When NbReB (Fmmm) is calculated with WC, the ΔEf is -0.44 eV atom⁻¹. When SbTaO4 (Cmmm) is calculated with HSE03, the theoretical direct band gap is 1.615 eV. When SbTaO4 (Pna21) is measured, the band gap is 3.7 eV (powder, diffuse reflectance). When ordered Hf0.4Zr0.6O2 (I4/mmm) is calculated with PBEsol, the lowest Γ-point phonon frequency excluding acoustic modes (imaginary reported as negative) is 68.07 1/cm. When YScIn2N4 (Pmm2) is calculated with PET-OMat-S (machine-learned potential), the cell volume per atom is 13.1 Å³/atom. When δ-hafnium mononitride is calculated with PW91, the DOS within ~0.2 eV of EF is 0.311 states/eV per atom, the mean Fermi velocity ⟨vF⟩ is 10.69 10⁵ m/s, the G_VRH is 158.5 GPa, the VRH Young's modulus is 398.2 GPa, the elastic stiffness constant C11 is 591.8 GPa and the elastic stiffness constant C12 is 112.5 GPa. When it is measured, the shear modulus is 202 GPa (cubic), the Young's modulus is 420 GPa (ceramic, 298 K, 5% porosity), the C11 is 679 GPa (295 K, neutron scattering) and the C12 is 119 GPa (295 K, neutron scattering). When TiCo (Pm-3m) (-4.5% biaxial strain in the (001) plane) is calculated with MEAM (force field), the cell volume per atom is 12.2 Å³/atom. When Ga3AlO6 (Cm) (+2% uniaxial strain along [010], other dimensions held) is calculated with GFN1-xTB (tight binding), the energy difference ΔE with respect to the unstrained lattice is 3.044 meV atom⁻¹ and the σ_uniaxial (tensile > 0) is 4.337 GPa. We ran rVV10 on FeSb2 (Pa-3) and found that its net spin moment is 0.59 μB/atom. When fluorite-type cobalt disilicide (Fm-3m) (biaxial ε∥ = -0.8%, (110) plane) is calculated with LDA, the DOS within ~0.2 eV of EF is 0.330 states/eV per atom, the mean Fermi velocity ⟨vF⟩ is 7.660 10⁵ m/s, the energy difference ΔE with respect to the unstrained lattice is 1.810 meV atom⁻¹ and the ⟨σ∥⟩ (tension positive) is -2.934 GPa. When SrCdF4 (R-3m) (at 12 GPa) is calculated with PBEsol, the static dielectric constant ε0 is 6.2. When CaMg14Nb (P-6m2) (+0.8% biaxial strain in the (0001) plane) is calculated with PBEsol, the cell volume per atom is 23.0 Å³/atom. We ran MACE-MPA-0 (machine-learned potential) on TiPt2CoSi4 (Pm) (+0.75% uniaxial strain along [010]) and found that its cell volume per atom is 14.5 Å³/atom.